Calculated properties

formula, symmetry, case, functional, remark, result, experiment
CuAu2, "Cmcm, #63", +2% (001) biaxial strain, r²SCAN, doubtful: two programs disagree under PBEsol, unit-cell edge length b 12.61 Å; c lattice constant 4.056 Å; maximum distance from Au to its first-shell neighbors 3.004 Å, -
SiO2, "P21, #4", -, GGA-PBEsol, -, "unit-cell edge length b 8.337 Å; c lattice constant 5.088 Å; ρ_calc 2.157 g cm⁻³; average distance from each atom to its closest neighbor 1.615 Å; ∠(a, c) of the conventional cell 119.4 degrees", SiO2 (phase not stated): density = 2.66 g/cm³ (298 K)
C20H16Cl4Cu4N4, "P-1, #2", -, r2SCAN+D3(BJ), -, unit-cell edge length b 9.293 Å; c lattice constant 9.402 Å; ρ_calc 2.201 g cm⁻³; average distance from each atom to its closest neighbor 1.296 Å, "a = 7.425, b = 9.423, c = 9.496 Å (293 K, X-ray diffraction, on the paper's own axes)"
C6H10Cl4N4Ni, P-1, -, HSE06+D3, -, unit-cell edge length b 7.109 Å; c lattice constant 7.105 Å; ρ_calc 1.816 g cm⁻³; average distance from each atom to its closest neighbor 1.269 Å, -